Calculated properties

| Crystal | Space group | System | experimental value | Theory | Remark | Result |
|---|---|---|---|---|---|---|
| cubic BaSnO3 | Pm-3m | - | bulk modulus = 145.87 GPa (cubic, ceramic, 298 K, about 95% dense, derived from measured E and G) | rigid-ion Morse (force field) | - | bulk modulus K 154 GPa |
| ordered Ge0.9Sn0.1 | R3m | - | - | GGA-PBEsol | - | density 5.341 g cm⁻³; average distance from each atom to its closest neighbor 2.473 Å; cell length a 4.078 Å; c-axis length 50.01 Å; average distance from the Sn site to its 4 nearest neighbors 2.587 Å |
| Pr3Co13B2 | P6/mmm | - | - | GGA-PBE | - | ΔHf -0.13 eV/atom |
| Li8O6Sn | P63cm | - | - | PBE+U | - | orientationally averaged effective hole mass (harmonic average) 2.017 mₑ |
| ordered MgGa0.5Al1.5O4 | C2/m | -2.4% (100) biaxial strain | - | DFT-LDA | doubtful | orientationally averaged effective hole mass (harmonic average) 2.017 mₑ |
| rutile SnO2 | P42/mnm | +1.6% uniaxial strain along [001], other dimensions held | unstrained SnO2 (rutile, P42/mnm): highest zone-centre phonon = 782 cm⁻¹ (single crystal, B2g) | GGA-PBEsol | without LO-TO splitting | ω_max(Γ) 719 cm^-1 |
| 2H-AlN | - | - | volume = 10.43 Å³/atom (diffraction) | GGA-PBEsol | - | cell volume per atom 10.5 Å³ per atom |
| C2MoTa | P4/mmm | - | - | GGA-PBE | - | mean density of states in a window of roughly ±0.2 eV centred on EF 0.472 states/eV per atom; average band velocity magnitude at EF 6.733 10⁵ m/s |
| Cd3S4Se2Zn3 | P3m1 | - | - | GGA-PBE | - | ΔHf -0.66 eV/atom |
| AgLiP2Y | Pmmm | - | - | r2SCAN meta-GGA | - | mean density of states in a window of roughly ±0.2 eV centred on EF 0.338 states/eV per atom |
| PbSSnTe | Pmm2 | -3% (001) biaxial strain | - | r2SCAN meta-GGA | - | average in-plane normal stress (+ tensile, − compressive) -2.631 GPa |
| GeSi11 | Cm | +2.4% (001) biaxial strain | - | HSE06@PBE | - | computed bandgap energy 0.82 eV |
| ordered InP0.5As0.5 | R-3m | - | - | PET-OMat-S (machine-learned potential) | - | cell volume per atom 22.5 Å³ per atom |
| AlBr2Pb2Pd3 | Imm2 | - | - | rev-vdW-DF2 | - | cell volume per atom 24.3 Å³ per atom |
| Fe | I4/mmm | uniaxial strain ε = +1.6% along [100] | unstrained Fe (γ (fcc), Fm-3m): ordered moment = 0.7 μB (for Fe, approximate, metastable γ-Fe at low temperature) | GGA-PBE | - | mean density of states in a window of roughly ±0.4 eV centred on EF 1.342 states/eV per atom; maximum atom-resolved spin moment 1.571 Bohr magnetons; strain energy 4.164 meV/atom; uniaxial stress (tension positive) 7.597 GPa |
| ordered ZrGe0.5Si0.5O4 | Pmmm | - | - | revPBE | - | computed direct gap Eg,dir 1.235 eV |
| Ir4TaTi | F-43m | - | - | PET-MAD-S 1.6 (machine-learned potential) | without LO-TO splitting | ω_max(Γ) 301 cm^-1 |
| Mg3O4Sn | Cmmm | in the Mg3ZnO4 lattice | - | HSE06@PBE | - | computed bandgap energy 0.68 eV |
| BaOSZn | Cmcm | +3.6% (100) biaxial strain | - | GGA-PBEsol | - | strain energy 18.14 meV/atom; average in-plane normal stress (+ tensile, − compressive) 4.386 GPa |
| HfPtS2Te2 | Pm | +1% (001) biaxial strain | - | r2SCAN+rVV10 | doubtful | mean density of states in a window of roughly ±0.2 eV centred on EF 0.090 states/eV per atom |
| ordered Ga0.5Al0.25In0.25As0.75Sb0.25 | Pmm2 | -4.5% (010) biaxial strain | - | GGA-PBEsol | - | cell volume per atom 24.1 Å³ per atom |
| ordered NaTa0.5Nb0.5O3 | Fm-3m | uniaxial strain ε = +2% along [110] | - | r2SCAN meta-GGA | - | density 5.566 g cm⁻³; average distance from each atom to its closest neighbor 2.134 Å; smallest first-neighbour distance of niobium 1.969 Å; longest Nb–neighbour distance in the first coordination sphere 1.984 Å; mean ε_trans -0.580 % |
| In3Pt2 | P-3m1 | - | - | TPSS | - | mean density of states in a window of roughly ±0.2 eV centred on EF 0.250 states/eV per atom |
| Ce2ZrO6 | P-3m1 | - | - | GGA-PBE | - | E − E(Immm) -6.05 meV/atom |